Simulation summary

According to r²SCAN+D3(BJ), RuLiF6 (P312) (+1% biaxial strain in the (11-20) plane) has a volume of 12 Å³ per atom.

At the PBEsol level, Cu2CdGeSe3Te (Cm) (-0.5% uniaxial strain along [010]) (remark: without LO-TO splitting) shows a highest optical phonon frequency at Γ of 252 cm-1.

According to r2SCAN, AcBr2I (Cmcm) has a lowest zone-centre optic mode frequency (negative when imaginary) of 40.20 cm-1.

At the HSE03 level, InYS2 (R-3m) shows a volume of 26 Å³ per atom.

At the PBEsol level, B20 NiSi (-2.4% uniaxial strain along [111]) (remark: without LO-TO splitting) shows a highest optical phonon frequency at Γ of 396 cm-1. As measured, NiSi (Pnma) has a highest zone-centre phonon of 398 cm⁻¹ (film, Raman scattering at room temperature).

According to OFR2, Li3UO4 (I4/mmm) (+2% uniaxial strain along [100]) has a net spin moment of 0.1 μB/atom.

According to r2SCAN, GeSi2 (P-3m1) (at 2 GPa) (remark: without LO-TO splitting) has a highest optical phonon frequency at Γ of 508 cm-1.

At the LDA (VWN) level, KRbCsSb (F-43m) (remark: doubtful) shows a direction-averaged hole mass mh (harmonic mean) of 0.703 m₀.

According to r2SCAN, Ag2BaSi2 (I4/mmm) (+2% biaxial strain in the (110) plane, other dimensions held) has a lowest zone-centre optic mode frequency (negative when imaginary) of 58.24 cm-1.

According to MACE-MPA-0 (machine-learned potential), SnHgCuNaS4 (I-4) (on the lattice of AgCuHgSnS4) has a lowest zone-centre optic mode frequency (negative when imaginary) of 41.25 cm-1.

According to HSE06, Zr2CoNi (P21/m) (at 4 GPa) has a mean density of states in a window of roughly ±0.2 eV centred on EF of 0.609 states/eV per atom.

At the LDA level, AlLiCs2Cl6 (Fm-3m) (on the lattice of Cs2LiScCl6) shows a calculated minimum direct band gap of 3.854 eV.